Calculated properties

r²SCAN run on cubic Ni4O3 (space group Pm-3m, no. 221) finished: energy of formation = -0.83 eV per atom
r²SCAN run on Sr21Gd2O24 (space group P2/m), (001) surface finished: surface energy = 0.60 J/m²
r²SCAN run on Ru3IrTe8 (space group Pnma) finished: energy of formation = -0.38 eV per atom
r²SCAN run on triclinic Zn9In(CN2)10 (space group P1, no. 1), spin-paired calculation finished: density = 3.42 g/cm³
r²SCAN run on tetragonal Ca4MnSi3 (space group I4/mcm, no. 140) finished: density = 2.54 g/cm³, energy above competing phases = 105 meV/atom, cohesive energy = 3.65 eV/atom, states at Fermi level = 0.16 per eV per atom
r²SCAN run on tetragonal Ti8C2N5(0 0 1) (space group P41212, no. 92) finished: work function = 3.12 eV
r²SCAN run on LuCuTeSe (space group P3m1) finished: density = 7.36 g/cm³, energy above competing phases = 61 meV/atom, cohesive energy = 4.41 eV/atom
r²SCAN run on InP3N6 (space group I-42d), (105) surface (remark: may be polar) finished: surface energy = 1.82 J/m²
GGA-PBEsol run on LiPt2Be (space group Fm-3m) finished: net moment = 0.00 μB per atom
r²SCAN run on monoclinic InAl4N5 (space group P21, no. 4) finished: density = 4.31 g/cm³, energy above competing phases = 18 meV/atom, cohesive energy = 5.38 eV/atom
r²SCAN run on hexagonal Rb2Si3O7 (space group P63/mmc, no. 194) finished: volume = 12.8 Å³ per atom
learned potential, on a structure that it relaxed and DFT didn't run on tetragonal IrPt(0 0 1) (space group P4/nmm, no. 129), slab: large finished: adsorption energy of H2O by a learned potential, on a structure that it relaxed and DFT didn't = -0.32 eV, adsorption energy of NH3 by a learned potential, on a structure that it relaxed and DFT didn't = -0.96 eV, adsorption energy of H2O less that of NH3 by a learned potential, on a structure that it relaxed and DFT didn't = 0.64 eV
r2SCAN+rVV10 run on tetragonal InAlP2 (space group P41212, no. 92) finished: calculated band gap = 1.88 eV [measured: Al0.5In0.5P (alloy, F-43m): smallest direct gap 2.69 eV (film, 5 K)]
r²SCAN run on Ruddlesden–Popper Sr4Ru3O10 (space group Cmce, no. 64) finished: density = 6.20 g/cm³, energy above competing phases = -1 meV/atom, cohesive energy = 5.38 eV/atom, states at Fermi level = 0.16 per eV per atom
r2SCAN+rVV10 run on orthorhombic CuZnBeGaS4 (space group P2221, no. 17) finished: bulk modulus = 90 GPa
r²SCAN run on monoclinic Ta30N49 (space group Cm, no. 8) finished: volume = 12.9 Å³ per atom
r2SCAN+rVV10 run on orthorhombic La4YAu2Bi (space group P212121, no. 19) finished: volume = 30.9 Å³ per atom
r²SCAN run on hexagonal Cu5Si(11-20) (space group P-62m, no. 189) finished: surface energy = 1.34 J/m²
r2SCAN+U run on monoclinic Mg3NiV4P16O48(0 0 1) (space group P2, no. 3) (remark: may be polar) finished: surface energy = 0.93 J/m²
r²SCAN run on cubic CsBeVO4 (space group F-43m, no. 216) finished: density = 3.71 g/cm³, energy above competing phases = -11 meV/atom, cohesive energy = 5.62 eV/atom
r²SCAN run on hexagonal BaZnSiO4 (space group P63, no. 173) finished: volume = 14.9 Å³ per atom
r²SCAN run on tetragonal TaMoO4 (space group I41md, no. 109) finished: largest atomic moment = 1.53 μB, magnetisation = 0.00 T, lead of parallel spins over the best other order = -46 meV per magnetic atom
r²SCAN run on NiAu31Tl15GeAs4P28 (space group Pm) finished: calculated band gap = 0.00 eV
r²SCAN run on triclinic GdAl22O34 (space group P-1, no. 2) finished: volume = 10.7 Å³ per atom